DFT results

compound; symmetry; case; functional; average volume per atom [Å3/atom]; expt.
In3P2As; Imm2; -; LDA; 26; -
Mn5Ni3O12; Im-3; -; PBE+U; 10; -
CdSeO3; Pnma; -; PBEsol; 14; volume 13.43 Å³/atom (298 K, diffraction)
HfTa3Si3Ge; Pm; -; PBE; 16; -
HgSiO3; C2/m; -; PBEsol; 12; -
CoNi3SiGe3; Pm; -; MACE-MPA-0 (machine-learned potential); 13; -
ordered Hf0.75Zr0.25SiS; I4mm; -0.8% equibiaxial strain in (100); PBE; 17; -
Nb2S5; I4/mmm; at 2 GPa; r²SCAN; 33; -
wurtzite AlSb; P63mc; -; revPBE+D3(BJ); 28; AlSb (F-43m): volume 28.86 Å³/atom (diffraction)
Th2SbO2I; P4mm; -; PBEsol; 21; -
MoPdGe; P-62m; +3% biaxial strain in the (10-10) plane; PBE; 16; -
ordered AlP0.5As0.5; P-4m2; -; PBE; 22; -
ordered Si0.25Ge0.75O2; P3m1; -; rigid-ion Morse (force field); 20; -
TiFe2Co; Amm2; -; PBE; 12; -
TaNb5N6; C2/m; -; PBEsol; 11; -
In3Ga2AlN6; P3m1; -; PET-OMat-S (machine-learned potential); 14; -
B4 magnesium oxide; -; uniaxial strain ε = +1.6% along [11-20]; MACE-MPA-0 (machine-learned potential); 12; unstrained MgO (Fm-3m): volume 9.35 Å³/atom (300 K, diffraction)
Cs3Sb (cesium antimonide); Fm-3m; pressure: 2 GPa; LDA; 38; -
YHgV3O8; Cmc21; -; PBE+U; 13; -
2H-silver indium oxide; P63/mmc; -3% equibiaxial strain in (0001); PBE; 15; unstrained AgInO2 (R-3m): volume 14.63 Å³/atom (diffraction)
ordered In0.8Ga0.2P; Imm2; uniaxial strain ε = -1.5% along [001]; PET-OMat-S (machine-learned potential); 25; -
Zr4GaAlC2; P-6m2; -; PBE; 17; -
ordered Cd0.5Zn0.5S0.5Se0.5; P3m1; -; LDA; 23; -
6H-SiC; P63mc; started as P63mc; non-SCC DFTB (tight binding); 11; volume 10.36 Å³/atom (6-layer polytype, diffraction)
CdZnGa4O8; F-43m; +2.4% uniaxial strain along [110]; MACE-MPA-0+D3(BJ) (machine-learned potential); 11; -
Y2Cl3 (yttrium sesquichloride); C2/m; +1.2% equibiaxial strain in (001); PBE; 28; -
Sc2InAlGaN5; Cm; +1.5% biaxial strain in the (001) plane; PBE; 11; -
Sr2TiSnO6; P4/mmm; -; PBE; 13; -
TaW3C2; P63/mmc; pressure: 8 GPa; PBEsol; 12; -
tetragonal barium titanate; P4mm; -; PET-OMat-S (machine-learned potential); 14; volume 12.81 Å³/atom (298 K, diffraction)
ordered W0.75Mo0.25Se2; P-6m2; -3% equibiaxial strain in (0001); GFN1-xTB (tight binding); 18; -
CoNi2B3; C2/m; -; LDA; 8; -